DFT results

crystal & space group & system & functional & remark & result & expt. \\
\hline
ErLiS$_{2}$ & R$\bar{3}$m, no. 166 & - & harmonic phonons in HSE06 (as a correction to r2SCAN's) & - & rms vibrational amplitude of lithium along a single axis at 298 K with the HSE06 hybrid functional 0.194 Å; lithium phonon band centre (HSE06 hybrid functional) 191 cm^-1 & - \\
Au$_{3}$Zr & Pmmn, no. 59 & - & DFT-r2SCAN & - & incompressibility 159 GPa & - \\
ScNaSi$_{2}$O$_{6}$ & C2/c, no. 15 & - & DFT-r2SCAN & - & crystallographic density D$_{x}$ 3.21 g/cm³; signed distance to the hull of all other phases (positive above) -32 meV per atom; cohesive energy 6.31 eV per atom & - \\
β-FeSO$_{4}$ & - & - & r2SCAN+U & - & volume 11.9 Å³ per atom & volume = 11.81 Å³/atom (293 K, diffraction) \\
Mo3Se3Br & R-3 & temperature: 300 & DFT-PBEsol & without scattering by electrons; metallic, and in good metals electrons carry most of the heat; the lattice part leaves out scattering by electrons, so may be too high & lattice thermal conductivity along the most conductive direction at room temperature from the Boltzmann transport equation with PBEsol 5.49 W/m-K; directionally averaged isotopically pure lattice thermal conductivity κ$_{lat}$ at room temperature from the Boltzmann transport equation with the PBEsol functional 5.30 W/m-K; a-axis lattice thermal conductivity at room temperature (BTE, PBEsol) 5.12 W/m-K; κ$_{L}$ along b at room temperature (BTE, PBEsol) 5.12 W/m-K; phonon contribution to the thermal conductivity along c at room temperature (Peierls–Boltzmann equation, GGA-PBEsol) 5.49 W/m-K & - \\
Ca2Au6Si3 & P-62m & (10-10) surface & DFT-r2SCAN & - & WF 4.38 eV & - \\
GaIr$_{3}$Sc$_{3}$Ge$_{2}$ & P$\bar{6}$2m, no. 189 & - & DFT-r2SCAN & - & crystallographic density D$_{x}$ 10.44 g/cm³; signed distance to the hull of all other phases (positive above) -23 meV per atom; cohesive energy 5.92 eV per atom; DOS at E$_{F}$ 0.33 per eV per atom & - \\
Ag2HgGeTeS3 & P1 & element: Ge & r2SCAN+rVV10, harmonic & - & r2SCAN+vdW rms vibrational amplitude of Ge per Cartesian direction at 298 K 0.1155 Å & - \\
In$_{2}$GeTe & I$\bar{4}$2d, no. 122 & - & DFT-HSE06 & - & calculated minimum direct band gap 0.50 eV & - \\
Tl2In & Cmmm & (001) surface & DFT-r2SCAN & - & surface energy 0.34 J/m^2 & - \\
Sc$_{2}$GeTe$_{4}$ & C2/m, no. 12 & - & derived from AMSET without the carriers' screening of phonons (r2SCAN's bands fitted to HSE06's, with spin-orbit coupling), and from the phonons' Boltzmann equation (r2SCAN+rVV10) & - & peak p-type ZT at room temperature with the calculated lattice thermal conductivity 0.1228 & - \\
NiZr$_{3}$O & Cmcm, no. 63 & - & phonons alone in r2SCAN, at 300 K & - & electron MFP at room temperature (r²SCAN, incl. SOC correction if any) 2.7 nm; ρ$_{ph}$(300 K) 66.65 μΩ-cm & - \\
BeMgTe$_{2}$ & I$\bar{4}$2d, no. 122 & - & a thermal average over PBEsol's bands (fitted to HSE06's, with spin-orbit coupling) & - & electron conductivity mass m*$_{c}$ from the HSE06 band structure 0.387 m_0 & - \\
CuSc$_{2}$Se & Cmcm, no. 63 & - & DFT-r2SCAN & - & volume 19.1 Å³ per atom & - \\
inverse spinel SnMg$_{2}$O$_{4}$(1 1 0) & Imma, no. 74 & - & r2SCAN+rVV10 & - & VBM depth below vacuum 6.04 eV & - \\
Sc$_{5}$AsTe$_{5}$ & C2/m, no. 12 & - & DFT-r2SCAN & - & plasma energy ħω_p (r2SCAN) 2.98 eV; r2SCAN square-wire resistivity ρ (w = 8 nm, T = 300 K) 56.9 μΩ-cm; phonon contribution to the resistivity at 77 K (Ziman formula, r2SCAN meta-GGA) 6.51 μΩ-cm; τ$_{Drude}$ (300 K, r2SCAN) 13.5 fs; r2SCAN relative temperature coefficient of the electron-phonon resistivity, d(ln ρ)/dT, at room temperature 0.362 % per K; ratio of the largest to the smallest principal resistivity calculated with r2SCAN 1.35 & - \\
Pt$_{4}$Mg$_{3}$Sc & Pmma, no. 51 & - & DFT-r2SCAN & - & incompressibility 138 GPa & - \\
Nb2CuSi2 & C2/m & (112) surface & r2SCAN+rVV10 & - & surface energy 2.13 J/m^2 & - \\
AlSiCN & Pmn2$_{1}$, no. 31 & - & optB86b-vdW & - & magnetization M 0.00 μB/atom & - \\
chalcopyrite Ga$_{2}$AsP & I$\bar{4}$2d, no. 122 & - & AMSET without the carriers' screening of phonons (r2SCAN's bands fitted to HSE06's, with spin-orbit coupling) & - & ratio of POP to total scattering rate for holes in the pristine crystal at T = 600 K 87 %; ratio of the maximum p-type power factor along the best axis to the worst-axis power factor at the same carrier concentration (AMSET, 600 K) 1.0; peak thermoelectric power factor (PF) for holes along the most favorable axis calculated with AMSET at 600 K 43.2 μW/(cm K²); σ (p = 10¹⁹ cm⁻³, 600 K, AMSET) 101 S/cm; hole mobility at p = 10¹⁹ cm⁻³ and 600 K (AMSET) 63 cm²/Vs & - \\
HfSr$_{2}$O$_{4}$ & Pbam, no. 55 & - & DFT-r2SCAN & - & volume 14.8 Å³ per atom & - \\
Al$_{4}$BaO$_{7}$ & C2/c, no. 15 & - & DFT-r2SCAN & without LO-TO splitting & highest-frequency Γ mode without LO–TO splitting 979 cm^-1 & - \\
GaZn$_{2}$CuTe$_{4}$ & I$\bar{4}$2m, no. 121 & - & r2SCANh & - & volume 27.9 Å³ per atom & - \\
AlSc$_{3}$O & Pm$\bar{3}$m, no. 221 & - & DFT-r2SCAN & - & width of the transparency window above the lowest plasmon 0.00 eV; energy width of the hyperbolic regime 0.00 eV; metric chroma (C*) 4; CIE L* 81; color coordinate a* -3; yellowness (b*) 3 & - \\